With PBE+D3(BJ), we obtain for NbW2MoS8 in No. 187 a volume of 17.6 Å³/atom.

With DFT-PBE, we obtain for Li2PtGa in No. 216 a volume of 14.1 Å³/atom. When it is measured, the volume is 13.97 Å³/atom (diffraction).

With PET-OMat-S (machine-learned potential), we obtain for Ba2La2CdO6 in No. 139 a volume of 19.3 Å³/atom.

Calculations on Mo2STe3 in Imm2 (-1% biaxial strain in the (010) plane) with rev-vdW-DF2 yield a volume of 23.4 Å³/atom.

Calculations on LaRu2P2 in No. 139 (ε_biax = +2.4% in the (110) plane) with DFT-PBE yield a volume of 18.5 Å³/atom.

With DFT-r2SCAN, we obtain for BaZrO3 in P63/mmc a volume of 15.5 Å³/atom. In experiments on BaZrO3 (Pm-3m), the volume is 14.73 Å³/atom (diffraction).

Calculations on ScInAlN3 in No. 44 with SevenNet-l3i5+D3(BJ) (machine-learned potential) yield a volume of 10.8 Å³/atom.

Calculations on WMoS4 in No. 187 with optB88-vdW yield a volume of 18.4 Å³/atom.

With DFT-PBEsol, we obtain for PbCaHf2O6 in No. 123 (P = 6 GPa) a volume of 13.2 Å³/atom.

With DFT-PBEsol, we obtain for YAlN2 in C2/m a volume of 13.8 Å³/atom.

With DFT-PBEsol, we obtain for CaZnPF in No. 187 (P = 6 GPa) a volume of 20.7 Å³/atom.

With DFT-PBEsol, we obtain for ZrSiC2 in No. 156 (P3m1-ordered, unlike-pair fraction 12%) a volume of 13.1 Å³/atom.

Calculations on AuInSe2 in P3m1 with DFT-PBEsol yield a volume of 27.5 Å³/atom.

Calculations on Zn2HgS2Se in No. 8 with DFT-r2SCAN yield a volume of 22.5 Å³/atom.

With PBE+D3(BJ), we obtain for cristobalite-type BAsO4 in I-4 (+1.5% biaxial strain in the (001) plane) a volume of 11.7 Å³/atom. Experiment gives unstrained BAsO4 (I-4) a volume of 11.26 Å³/atom (diffraction).

Calculations on SnGe in No. 186 with GFN1-xTB (tight binding) yield a volume of 28.3 Å³/atom.

With PET-OMat-S (machine-learned potential), we obtain for Nd2O2Se in No. 164 (ε_biax = -1% in the (0001) plane) a volume of 19.5 Å³/atom. In experiments on unstrained Nd2O2Se (P-3m1), the volume is 19.12 Å³/atom (diffraction).

With PET-MAD-S 1.6+D3(BJ) (machine-learned potential), we obtain for ZnSiN2 in R3m (+0.8% biaxial strain in the (0001) plane) a volume of 10.4 Å³/atom.

With rigid-ion Morse (force field), we obtain for ZnSnO3 in R32 (started as R32) a volume of 11.1 Å³/atom.

Calculations on Se in No. 12 (P = 0.5 GPa) with PBE+D3 yield a volume of 22.4 Å³/atom. Measurements on Se (P21/c) at ambient pressure find a volume of 30.28 Å³/atom (diffraction).

Calculations on Ag6ZnIn in No. 123 (-1.6% [100] uniaxial strain) with PET-MAD-S 1.6 (machine-learned potential) yield a volume of 17.5 Å³/atom.

With DFT-r2SCAN, we obtain for Ta5NbN3 in No. 8 (ε_biax = -1% in the (001) plane) a volume of 13.2 Å³/atom.

Calculations on MoNbCrN3 in No. 44 with SevenNet-0 (machine-learned potential) yield a volume of 10.3 Å³/atom.

With PBE+D3(BJ), we obtain for GaAlBAs3 in No. 186 a volume of 17.8 Å³/atom.